Simulation summary

Crystal  Space group  System  experiment  Theory  Remark  Result
InS  Fm-3m  -  InS (Pnnm): volume 23.29 Å³/atom (diffraction)  SevenNet-l3i5 (machine-learned potential)  -  cell volume per atom 22.5 A^3/atom
orthorhombic AlCuTi2  No. 47  -  -  SCAN  -  theoretical energy gap 0.00 eV
M'-LuTaO4  P2/c  +2% uniaxial strain along [010]  -  GGA-PBE  doubtful  average electron effective mass 2.02 m_0
trigonal YSc2N3  No. 164  -  -  PET-OMat-S (machine-learned potential)  -  cell volume per atom 12.6 A^3/atom
orthorhombic AlGa2Sb3  No. 44  under uniaxial strain of +3% in the [100] direction  -  r2SCAN+D3(BJ)  -  theoretical lowest direct band-gap energy E_dir 0.391 eV
iron(II) bromide  -  sheet, same cell size and shape as CuBr2  -  GGA-PBE  -  magnetization M 1.33 μ_B/atom
tetragonal TaRbCs2O8  No. 121  -  -  SevenNet-0 (machine-learned potential)  -  cell volume per atom 19.4 A^3/atom
Hg2GaAlO4  P-3m1  -  -  SevenNet-l3i5 (machine-learned potential)  -  isotropic shear modulus μ (Hill approximation) 37.60 GPa; Young's modulus (Voigt–Reuss–Hill average) 102.8 GPa; C11 227.5 GPa; C12 99.03 GPa; C13 51.58 GPa; C33 297.9 GPa